With PET-OMAD-S (machine-learned potential), we obtain for monoclinic Ag2CdSiSeTe3 [No. 8] (P1 order with 50% unlike pairs) a cell volume per atom of 29 Å³/atom.
With MGGAC, we obtain for InNbO4 [P2/c] a hole conductivity effective mass (directional harmonic mean) of 2.000 m0.
Calculations on tetragonal Sr2PtAuGa12 [No. 139] with HISS yield a near-Fermi-level density of states (DOS, window half-width ≈ 0.4 eV) of 0.217 states/eV per atom.
With r2SCAN, we obtain for monoclinic Tl2RuCl2Br4 [No. 12] (-0.75% biaxial strain in the (010) plane) a calculated band gap of 0.0 eV.
Calculations on V2Al [Cmcm] with HSE06 yield a cell volume per atom of 14 Å³/atom.
With PBEsol, we obtain for monoclinic MgSbSe2I [No. 12] a heat of formation of -0.8 eV per atom.
With r2SCAN+D3(BJ), we obtain for trigonal SnPt2S3Se3 [No. 156] (-2.4% biaxial strain in the (0001) plane, other dimensions held) a calculated band gap of 0.8 eV.
Calculations on Ta6Pd7 [R-3m] (on the lattice of Ta6Ni7) with PET-OMat-S (machine-learned potential) yield a GH of 128.7 GPa, a Young's modulus (Voigt–Reuss–Hill average) of 351.5 GPa, a c11 of 659.8 GPa, a c12 of 348.4 GPa, a c13 of 310.6 GPa and a c33 of 650.0 GPa.
With r2SCAN, we obtain for orthorhombic V5Rh6Ni [No. 71] a largest Ni–ligand distance in the first coordination shell of 2.744 Å.
With PBEsol, we obtain for cubic USb [No. 225] a largest local spin magnetic moment μ_spin of 2.238 μB. Experiment gives USb (Fm-3m) an ordered moment of 2.8 μB (for U).
With LAK, we obtain for tetragonal CO2 [No. 136] a calculated minimum direct band gap of 7.485 eV.
With WC, we obtain for Ca3LaSe4 [Cmmm] (on the lattice of Sr3LaSe4) a near-Fermi-level density of states (DOS, window half-width ≈ 0.2 eV) of 0.344 states/eV per atom.
Calculations on Hf3Pt5 [Pbam] with PBEsol yield a bulk modulus K of 214 GPa.
With BLYP, we obtain for tetragonal Ti2W2AgCu5 [No. 99] a net spin moment of 0.0 μ_B/atom.
Calculations on Co5Al [P4/mmm] with PBEsol yield a bulk modulus K of 213 GPa.
With PBEsol, we obtain for orthorhombic RuNiCu5Al [No. 25] (at 4 GPa) a calculated band gap of 0.0 eV.